First-principles data

- BP, sheet: PBEsol computed band gap 0.86 eV
- Sn2Ge2Se2STe (Pm): GW (G0W0 from PBE) computed band gap 0.70 eV
- monoclinic ZrSe$_3$ (P2$_1$/m), free-standing 2D crystal, 1 layer: r2SCAN+rVV10 computed band gap 0.49 eV; vs observed: ZrSe3 (P21/m): optical gap = 1.1 eV (for indirect transitions, at room temperature, from a Tauc plot of absorption, on a single crystal)
- NiPtTe4 (C2/m): optB88-vdW computed band gap 0.00 eV
- hexagonal InS (P-6m2): r2SCAN+D3(BJ) computed band gap 1.18 eV; vs observed: InS (orthorhombic, Pnnm): band gap = 2.07 eV (4.2 K)
- rhombohedral InTe (R3m), free-standing 2D crystal, 3 layers: LDA computed band gap 0.56 eV; vs observed: InTe (P63/mmc): band gap = 1.8 eV (film, 2 layers, scanning tunnelling spectroscopy)
- trigonal AuCuSn$_2$ (P-3m1): rev-vdW-DF2 computed band gap 0.00 eV
- α-SnSe (Pnma), sheet, 4 layers: rev-vdW-DF2 computed band gap 0.69 eV; vs observed: SnSe (alpha phase, Pnma): band gap = 1.4 eV (few layers, film, 6 layers, 4.2 K, scanning tunneling spectroscopy)
- orthorhombic GaAl$_2$P$_3$ (Imm2): HSE06@PBE computed band gap 2.28 eV
- HgS, (110)-cut slab, about 12 Å thick, with Se for the outermost S: HSE06@PBE computed band gap 1.03 eV
- rhombohedral Y$_2$ScAlO$_6$ (R3): r2SCAN computed band gap 5.26 eV
- ThGe$_2$, (001)-cut slab, about 10 Å thick, with Hf for the outermost Th: LDA computed band gap 0.00 eV